Computed values

Within DFT-LDA, orthorhombic CuGaSeTe (space group I212121) is found to have a lattice constant a of 5.722 Å, a cell parameter along the b axis of 5.734 Å and a c-axis lattice parameter of 11.36 Å.
In experiments on Zr2Si (I4/mcm), a = 6.609, c = 5.298 Å (C16) and the density is 5.8 g/cm³. Within DFT (PBEsol), Zr2Si (space group I4/mcm) is found to have a lattice constant a of 6.554 Å, a c-axis lattice parameter of 5.261 Å, a ρ of 6.187 g cm⁻³, a mean NN distance of 2.743 Å and a minimum distance between any two atoms of 2.631 Å.
AgZn2 (space group P63/mmc) was studied in r2SCAN meta-GGA, where its lattice constant a equals 5.087 Å, its c-axis lattice parameter equals 8.039 Å, its ρ equals 8.798 g cm⁻³, its mean NN distance equals 2.616 Å and its minimum distance between any two atoms equals 2.468 Å.
Within DFT (PBEsol), S substituting for As (next to 1 Ga and 3 In) in CuPt-ordered InGaAs2 (space group R3m) (1 in 14) is found to have a lattice constant a of 4.158 Å, a c-axis lattice parameter of 20.45 Å, a ⟨dNN⟩ (dopant site, 4-fold coordination) of 2.572 Å and a relative variation of the volume per atom of 0.099 %.
Co substituting for Cu in BiCuSeO (space group P4/nmm) (1 in 8) was studied in r2SCAN meta-GGA, where its lattice constant a equals 3.926 Å, its c-axis lattice parameter equals 9.047 Å, its ⟨dNN⟩ (dopant site, 8-fold coordination) equals 2.639 Å and its relative variation of the volume per atom equals 0.476 %.
Germanium replacing indium (GeIn) (site 2 of 2) in epsilon-indium monoselenide ((0001)-oriented, in-plane biaxial strain of +1.5%, 1 of 16 sites doped) was studied in PBE+D3(BJ), where its lattice constant a equals 4.085 Å, its c-axis lattice parameter equals 16.28 Å, its ⟨dNN⟩ (dopant site, 4-fold coordination) equals 2.620 Å and its relative variation of the volume per atom equals -0.493 %.
Within rev-vdW-DF2, copper replacing iron (CuFe) in trigonal ferrous iodide (space group P-3m1) (1 of 8 replaced) is found to have a lattice constant a of 3.968 Å, a c-axis lattice parameter of 6.594 Å, a ⟨dNN⟩ (dopant site, 6-fold coordination) of 2.802 Å and a relative variation of the volume per atom of -0.131 %.
Within rev-vdW-DF2, trigonal NbPt2Se6 (space group P-3m1) is found to have a lattice constant a of 3.678 Å.
Within r2SCAN meta-GGA, Cd substituting for Ga (6-fold site) in Pt2Ga3 (space group P-3m1) (5.56% Cd) is found to have a lattice constant a of 4.265 Å, a c-axis lattice parameter of 5.255 Å, a ⟨dNN⟩ (dopant site, 6-fold coordination) of 2.733 Å and a relative variation of the volume per atom of 1.127 %.
A two-dimensional structure of ZrSnS2Te2 was studied in DFT (PBEsol), where its lattice constant a equals 3.763 Å, its cell parameter along the b axis equals 6.812 Å, its mean NN distance equals 2.654 Å, its z_max − z_min of the atomic positions equals 3.300 Å and its avg. distance from Te to its 3 NNs equals 2.951 Å.
Within DFT (PBEsol), arsenic replacing sulfur (AsS) in hexagonal Na4CaCS (space group P-6m2) (1 of 4 replaced) is found to have a lattice constant a of 4.488 Å, a c-axis lattice parameter of 8.766 Å, a ⟨dNN⟩ (dopant site, 8-fold coordination) of 2.905 Å and a relative variation of the volume per atom of 1.595 %.
Nitrogen replacing oxygen (NO) (site 2 of 6) in monoclinic WMoO6 (space group P21/m) (doped with 8.33% nitrogen) was studied in rev-vdW-DF2, where its lattice constant a equals 3.850 Å, its cell parameter along the b axis equals 3.740 Å, its c-axis lattice parameter equals 14.26 Å, its average distance from the dopant atom to the nearest neighboring atom equals 1.733 Å and its relative variation of the volume per atom equals 0.709 %.
Within DFT (PBEsol), orthorhombic WMoSi4 (space group Cmmm) is found to have a lattice constant a of 4.525 Å, a cell parameter along the b axis of 7.828 Å, a c-axis lattice parameter of 4.527 Å, a ρ of 8.120 g cm⁻³, a mean NN distance of 2.594 Å and a minimum distance between any two atoms of 2.585 Å.
trigonal Ti4Al2CN (space group P-3m1) was studied in DFT (PBEsol), where its lattice constant a equals 3.005 Å and its c-axis lattice parameter equals 13.56 Å.
rhombohedral MgCdTe2 (space group R3m) was studied in DFT (PBE), where its lattice constant a equals 4.646 Å, its c-axis lattice parameter equals 22.69 Å, its ρ equals 4.604 g cm⁻³, its mean NN distance equals 2.832 Å and its minimum distance between any two atoms equals 2.822 Å.
Indium replacing gold (InAu) (site 1 of 2) in tetragonal Au3Cu (space group P4/mmm) ((001)-oriented, in-plane biaxial strain of +1.5%, 1 of 24 sites doped) was studied in DFT (PBE), where its lattice constant a equals 4.106 Å, its ⟨dNN⟩ (dopant site, 12-fold coordination) equals 2.902 Å and its relative variation of the volume per atom equals 0.575 %.
When MgCu2 (Fd-3m) is measured, a = 7.027 Å (C15 Cu2Mg type). Within DFT (PBE), cubic MgCu2 (space group Fd-3m) is found to have a lattice constant a of 7.047 Å.
In substituting for Pb in PbCdSe2 (space group R-3m) (1 in 7) was studied in DFT (PBEsol), where its lattice constant a equals 4.141 Å, its c-axis lattice parameter equals 20.18 Å, its ⟨dNN⟩ (dopant site, 6-fold coordination) equals 2.954 Å and its relative variation of the volume per atom equals -1.062 %.
Within DFT (PBE), a (11-20) film of TaN (about 10 Å thick) is found to have a lattice constant a of 2.900 Å, a cell parameter along the b axis of 5.113 Å, a mean NN distance of 2.174 Å and a z_max − z_min of the atomic positions of 8.680 Å.
Arsenic replacing selenium (AsSe) (site 1 of 3) in trigonal HfSnSSe3 (space group P3m1) (1 of 12 replaced) was studied in PBE+D3(BJ), where its lattice constant a equals 3.735 Å, its c-axis lattice parameter equals 11.78 Å, its ⟨dNN⟩ (dopant site, 3-fold coordination) equals 2.663 Å and its relative variation of the volume per atom equals -1.765 %.
Lithium replacing magnesium (LiMg) (site 2 of 2) in monoclinic Mg4ZnO5 (space group C2/m) (doped with 12.5% lithium) was studied in DFT (PBEsol), where its lattice constant a equals 9.889 Å, its cell parameter along the b axis equals 2.971 Å, its c-axis lattice parameter equals 7.296 Å, its ⟨dNN⟩ (dopant site, 6-fold coordination) equals 2.152 Å and its relative variation of the volume per atom equals -1.061 %.
Within r2SCAN meta-GGA, monoclinic Ga5PAs4 (space group Cm) is found to have a lattice constant a of 13.18 Å, a cell parameter along the b axis of 3.975 Å and a c-axis lattice parameter of 9.735 Å.
Within DFT (PBEsol), carbon replacing nitrogen (CN) in cubic antiperovskite Ca3AuN (doped with 25% carbon) is found to have a lattice constant a of 4.804 Å, a ⟨dNN⟩ (dopant site, 6-fold coordination) of 2.440 Å and a relative variation of the volume per atom of 2.465 %.
Tin replacing gallium (SnGa) in tetragonal InGaN2 (space group P-4m2) (1 of 8 replaced) was studied in DFT (PBEsol), where its lattice constant a equals 3.362 Å, its c-axis lattice parameter equals 4.827 Å, its ⟨dNN⟩ (dopant site, 4-fold coordination) equals 2.095 Å and its relative variation of the volume per atom equals 2.537 %.
Experimentally, ThOs2Si2 (I4/mmm) has a = 4.19 Å. Within r2SCAN meta-GGA, tetragonal ThOs2Si2 (space group I4/mmm) is found to have a lattice constant a of 4.225 Å, a c-axis lattice parameter of 9.757 Å, a ρ of 12.75 g cm⁻³, a mean NN distance of 2.569 Å and a minimum distance between any two atoms of 2.405 Å.
Experimentally, NiSi2 (Fm-3m) has a = 5.395 Å (fluorite) and a density of 4.8 g/cm³ (300 K). Within DFT (PBEsol), CaF2-type nickel disilicide is found to have a lattice constant a of 5.388 Å, a ρ of 4.878 g cm⁻³, a mean NN distance of 2.333 Å and a minimum distance between any two atoms of 2.333 Å.
Within r2SCAN meta-GGA, monoclinic Ag4SeTe (space group Pc) is found to have a lattice constant a of 7.807 Å, a cell parameter along the b axis of 4.458 Å, a c-axis lattice parameter of 8.967 Å, a ρ of 8.095 g cm⁻³, a mean NN distance of 2.760 Å and a lattice parameter β (conventional cell) of 123.0 degrees.
NbW2MoSe8 (space group P-6m2) was studied in r²SCAN+D3(BJ), where its lattice constant a equals 3.338 Å and its c-axis lattice parameter equals 25.94 Å.
Within r2SCAN meta-GGA, indium replacing magnesium (InMg) (site 3 of 3) in hexagonal Mg2ZnO3 (space group P-6m2) (1 of 16 replaced) is found to have a lattice constant a of 3.494 Å, a c-axis lattice parameter of 12.86 Å, a ⟨dNN⟩ (dopant site, 5-fold coordination) of 2.150 Å and a relative variation of the volume per atom of 2.255 %.
Within DFT (PBEsol), Pb substituting for Sn in Hf3Zr2Sn (space group Pmm2) (12.5% Pb) is found to have a lattice constant a of 3.185 Å, a cell parameter along the b axis of 15.18 Å, a c-axis lattice parameter of 5.393 Å, a ⟨dNN⟩ (dopant site, 12-fold coordination) of 3.152 Å and a relative variation of the volume per atom of 0.278 %.
Within DFT (PBEsol), palladium replacing zinc (PdZn) in rhombohedral Li2CdZnP2 (space group R3m) (biaxial ε∥ = +2% in (0001) ({111} in cubic indices), 1/4 substitution) is found to have a lattice constant a of 4.227 Å, a c-axis lattice parameter of 20.07 Å, a ⟨dNN⟩ (dopant site, 4-fold coordination) of 2.483 Å and a relative variation of the volume per atom of -0.503 %.
Within DFT (PBE), GeSi5 (space group P2/m) is found to have a lattice constant a of 6.760 Å, a cell parameter along the b axis of 3.904 Å and a c-axis lattice parameter of 9.558 Å.